crystal & symmetry & observed & method & atomic volume [Å^3/atom] \\
\hline
Ti$_3$ZnN & Pm-3m, No. 221 & - & r2SCAN & 13.6 \\
Mn$_3$FeCo$_4$ & P4/mmm, No. 123 & - & r2SCAN & 11.5 \\
CaHfSb$_2$ & R-3m, No. 166 & - & r²SCAN+rVV10 & 27.6 \\
Zn8Al15VO32 & R-3m & - & r²SCANh & 9.4 \\
Zr$_2$CdIn & P4/mmm, No. 123 & - & r2SCAN & 21.7 \\
PbMg$_{12}$Zn$_{11}$Se$_{24}$ & Pm, No. 6 & - & HSEsol & 24.6 \\
BaAs$_2$Se$_4$ & P2$_1$/c, No. 14 & - & r²SCAN+rVV10 & 27.8 \\
CeRh6Ge4 & P-6m2 & - & r2SCAN & 15.6 \\
chalcopyrite-type CuPN$_2$ & - & - & r²SCAN+rVV10 & 9.5 \\
Fe$_5$Ni$_6$Ge & Immm, No. 71 & - & r2SCAN & 11.3 \\
portlandite (calcium hydroxide) & - & volume = 10.96 Å³/atom (diffraction) & r²SCAN+rVV10 & 10.5 \\
PtGa & P6$_3$/mmc, No. 194 & - & PBEsol & 16.7 \\
clinopyroxene ScNaGe2O6 & - & volume = 12.38 Å³/atom (293 K, diffraction) & r2SCAN & 12.4 \\
Ca$_2$Zn$_3$Ga$_5$ & P-4m2, No. 115 & - & r²SCAN+rVV10 & 18.6 \\
Li2Ni3Sb2 & R3m & - & r²SCAN+rVV10 & 14.4 \\
Eu3InN & Pm-3m & - & r2SCAN & 25.9 \\